At the GGA-PBEsol level, MgZn$_{5}$Te$_{6}$ in P3m1, trigonal shows a ρ of 5.367 g cm⁻³, a mean nearest-neighbour distance of 2.639 Å, a length of lattice vector a of 4.324 Å, a lattice parameter c of 21.34 Å and an average nearest-neighbor distance at the 4-coordinate Te site of 2.655 Å. Measurements on Mn3Ga (tetragonal, I4/mmm) find a density of 7184 kg/m³ (300 K, from X-ray cell). According to r²SCAN, Mn3Ga in Pmm2 has a ρ of 6.613 g cm⁻³, a mean nearest-neighbour distance of 2.718 Å, a length of lattice vector a of 2.797 Å, a cell parameter along the b axis of 4.434 Å, a lattice parameter c of 4.748 Å and a minimum pair distance r$_{min}$ around Ga sites of 2.712 Å. According to r²SCAN, Ni5MgAs in P4/mmm has a ρ of 7.572 g cm⁻³, a mean nearest-neighbour distance of 2.387 Å, a length of lattice vector a of 3.634 Å, a lattice parameter c of 6.522 Å and an average nearest-neighbor distance at the 12-coordinate Mg site of 2.575 Å. At the r²SCAN level, ZrRh8 in I4/mmm shows a ρ of 11.65 g cm⁻³ and a lattice parameter c of 3.855 Å. According to r²SCAN, HgSnSTe in R3m has a ρ of 7.565 g cm⁻³, a mean nearest-neighbour distance of 2.935 Å, a length of lattice vector a of 4.251 Å, a lattice parameter c of 40.31 Å and an average nearest-neighbor distance at the 6-coordinate Hg site of 3.006 Å. At the HSE level, RbLiWO$_{4}$ in P6$_{3}$, hexagonal shows a ρ of 4.305 g cm⁻³, a mean nearest-neighbour distance of 1.959 Å, a length of lattice vector a of 5.608 Å, a lattice parameter c of 9.640 Å and an average nearest-neighbor distance at the 4-coordinate W site of 1.771 Å. At the GGA-PBEsol level, Ru$_{3}$B$_{2}$ in Imma, orthorhombic shows a ρ of 9.691 g cm⁻³, a mean nearest-neighbour distance of 2.108 Å, a length of lattice vector a of 2.759 Å, a cell parameter along the b axis of 5.702 Å, a lattice parameter c of 14.15 Å and a mean first-shell distance ⟨R⟩ for the Ru site of 2.153 Å. According to r²SCAN, HgIn$_{4}$As$_{4}$S in R3m, rhombohedral has a ρ of 5.855 g cm⁻³, a mean nearest-neighbour distance of 2.595 Å, a length of lattice vector a of 4.306 Å, a lattice parameter c of 52.54 Å and an average nearest-neighbor distance at the 4-coordinate In site of 2.629 Å. At the GGA-PBEsol level, PbMg$_{2}$Se$_{3}$ in P2$_{1}$/m, monoclinic shows a ρ of 5.939 g cm⁻³, a mean nearest-neighbour distance of 2.781 Å, a length of lattice vector a of 6.993 Å, a cell parameter along the b axis of 3.995 Å, a lattice parameter c of 9.864 Å and an angle β between the conventional lattice vectors a and c of 90.26 deg. At the HSE level, ordered Mg$_{0.4}$Zn$_{0.6}$Se in Imm2, orthorhombic shows a ρ of 4.364 g cm⁻³, a mean nearest-neighbour distance of 2.487 Å, a length of lattice vector a of 4.092 Å, a cell parameter along the b axis of 20.55 Å, a lattice parameter c of 5.789 Å and an average nearest-neighbor distance at the 4-coordinate Se site of 2.511 Å. According to r²SCAN, LaNa$_{3}$Se$_{3}$ in R-3, rhombohedral has a ρ of 3.651 g cm⁻³, a mean nearest-neighbour distance of 2.851 Å, a length of lattice vector a of 8.089 Å, a lattice parameter c of 21.42 Å and an average nearest-neighbor distance at the 6-coordinate Se site of 2.945 Å. At the r²SCAN level, MnZnSc$_{4}$Se$_{8}$ in F-43m, cubic shows a ρ of 4.562 g cm⁻³, a mean nearest-neighbour distance of 2.557 Å, a length of lattice vector a of 11.07 Å and an average nearest-neighbor distance at the 4-coordinate Mn site of 2.517 Å. According to r²SCAN, Ag$_{4}$InBi in F-43m, cubic has a ρ of 9.995 g cm⁻³, a mean nearest-neighbour distance of 2.967 Å, a length of lattice vector a of 7.947 Å and an average nearest-neighbor distance at the 16-coordinate In site of 3.331 Å. At the GGA-PBEsol level, V$_{8}$CrFe$_{3}$ in C2/m, monoclinic shows a ρ of 7.267 g cm⁻³, a mean nearest-neighbour distance of 2.422 Å, a length of lattice vector a of 8.238 Å, a cell parameter along the b axis of 5.790 Å, a lattice parameter c of 6.351 Å and an angle β between the conventional lattice vectors a and c of 108.9 deg. According to r²SCAN, Pb$_{2}$SnTiO$_{6}$ in Fm-3m, cubic (+0.75% biaxial strain in the (001) plane) has a ρ of 8.633 g cm⁻³, a mean nearest-neighbour distance of 2.147 Å, a minimum first-shell distance around O of 1.947 Å, a distance from O to its farthest first-shell neighbor of 2.064 Å and an out-of-plane strain normal to (001) of -0.570 %. At the r²SCAN level, ordered Ba$_{0.5}$Sr$_{0.5}$PbTe$_{2}$ in P2/m, monoclinic shows a ρ of 6.276 g cm⁻³, a mean nearest-neighbour distance of 3.321 Å, a length of lattice vector a of 8.235 Å, a cell parameter along the b axis of 4.752 Å, a lattice parameter c of 8.242 Å and an angle β between the conventional lattice vectors a and c of 109.4 deg. According to r²SCAN, K2TiBr4I2 in C2/m has a ρ of 3.697 g cm⁻³, a mean nearest-neighbour distance of 2.775 Å, a length of lattice vector a of 13.25 Å, a cell parameter along the b axis of 7.461 Å, a lattice parameter c of 7.649 Å and an angle β between the conventional lattice vectors a and c of 123.8 deg. When unstrained HoAl2 (Fd-3m) is measured, the density is 6.095 g/cm³ (X-ray density). At the GGA-PBEsol level, cubic Laves phase HoAl$_{2}$ (+3.6% uniaxial strain along [001]) (remark: not the ground state) shows a ρ of 6.062 g cm⁻³, a mean nearest-neighbour distance of 2.891 Å, a minimum first-shell distance around Al of 2.730 Å, a distance from Al to its farthest first-shell neighbor of 2.788 Å and a mean lateral strain ε$_{lat}$ of -0.569 %. At the GGA-PBEsol level, FeRu$_{2}$Rh in I-4m2, tetragonal (remark: not the ground state) shows a ρ of 11.67 g cm⁻³, a mean nearest-neighbour distance of 2.622 Å, a length of lattice vector a of 3.708 Å, a lattice parameter c of 7.471 Å and an average nearest-neighbor distance at the 12-coordinate Ru site of 2.628 Å. At the r²SCAN level, CoTiN$_{2}$ in P3m1, trigonal shows a ρ of 5.760 g cm⁻³, a mean nearest-neighbour distance of 1.911 Å, a length of lattice vector a of 2.986 Å, a lattice parameter c of 5.033 Å and an average nearest-neighbor distance at the 4-coordinate Co site of 1.890 Å. In the lab, ScNiSb (F-43m) shows a = 6.076 Å (half-Heusler, MgAgAs type, 300 K, powder X-ray diffraction). According to r²SCAN, half-Heusler ScNiSb in F-43m, cubic has a ρ of 6.645 g cm⁻³, a mean nearest-neighbour distance of 2.635 Å, a length of lattice vector a of 6.085 Å and an average nearest-neighbor distance at the 4-coordinate Sc site of 2.635 Å. When ZnSiO3 (ilmenite, R-3) is measured, the density is 5.253 g/cm³ (X-ray density, powder X-ray diffraction). At the HSE level, ZnSiO3 in R-3c shows a ρ of 5.629 g cm⁻³, a mean nearest-neighbour distance of 1.829 Å, a length of lattice vector a of 4.851 Å, a lattice parameter c of 12.29 Å and an average nearest-neighbor distance at the 6-coordinate Si site of 1.798 Å. At the HSE level, K2AgBr7 in I4/mmm shows a ρ of 3.367 g cm⁻³, a mean nearest-neighbour distance of 2.794 Å, a length of lattice vector a of 8.052 Å, a lattice parameter c of 11.34 Å and an average nearest-neighbor distance at the 12-coordinate K site of 4.037 Å. At the r²SCAN level, CoPtGeSi$_{3}$ in R3m, rhombohedral shows a ρ of 7.758 g cm⁻³, a mean nearest-neighbour distance of 2.328 Å, a length of lattice vector a of 3.867 Å, a lattice parameter c of 20.38 Å and an average nearest-neighbor distance at the 8-coordinate Pt site of 2.539 Å. According to r²SCAN, SrPbCo4C4 in I422 has a ρ of 6.101 g cm⁻³, a mean nearest-neighbour distance of 2.047 Å, a length of lattice vector a of 6.073 Å, a lattice parameter c of 8.540 Å and an average nearest-neighbor distance at the 16-coordinate Pb site of 3.157 Å. According to HSE, CsNaTlPO$_{4}$ in I-4, tetragonal has a ρ of 5.266 g cm⁻³, a mean nearest-neighbour distance of 1.998 Å, a length of lattice vector a of 6.341 Å, a lattice parameter c of 7.140 Å and an average nearest-neighbor distance at the 4-coordinate Cs site of 3.026 Å. At the r²SCAN level, Na$_{2}$CoF$_{6}$ in Fm-3m, cubic shows a ρ of 3.292 g cm⁻³, a mean nearest-neighbour distance of 2.028 Å, a length of lattice vector a of 7.616 Å and an average nearest-neighbor distance at the 12-coordinate Na site of 2.693 Å. At the GGA-PBEsol level, Pb$_{3}$YTe$_{4}$ in Cmmm, orthorhombic shows a ρ of 7.756 g cm⁻³, a mean nearest-neighbour distance of 3.130 Å, a length of lattice vector a of 9.687 Å, a cell parameter along the b axis of 12.67 Å, a lattice parameter c of 4.258 Å and an average nearest-neighbor distance at the 6-coordinate Pb site of 3.247 Å. According to GGA-PBEsol, Ru$_{3}$Ni in P4/mmm, tetragonal has a ρ of 11.84 g cm⁻³, a mean nearest-neighbour distance of 2.588 Å, a length of lattice vector a of 2.631 Å, a lattice parameter c of 7.330 Å and an average nearest-neighbor distance at the 12-coordinate Ru site of 2.627 Å. According to r²SCAN, TaCu$_{2}$ in I4/mmm, tetragonal has a ρ of 12.46 g cm⁻³, a mean nearest-neighbour distance of 2.565 Å, a length of lattice vector a of 2.782 Å and an average nearest-neighbor distance at the 12-coordinate Ta site of 2.749 Å. At the r²SCAN level, Hf$_{3}$Co$_{2}$Ga$_{3}$ in P-62m, hexagonal shows a ρ of 11.11 g cm⁻³, a mean nearest-neighbour distance of 2.619 Å, a length of lattice vector a of 6.782 Å, a lattice parameter c of 3.236 Å and an average nearest-neighbor distance at the 12-coordinate Hf site of 2.864 Å. At the GGA-PBEsol level, MnHgBr$_{2}$ in C2/m, monoclinic shows a ρ of 6.063 g cm⁻³, a mean nearest-neighbour distance of 2.914 Å, a length of lattice vector a of 18.94 Å, a cell parameter along the b axis of 3.740 Å, a lattice parameter c of 6.464 Å and an angle β between the conventional lattice vectors a and c of 96.55 deg.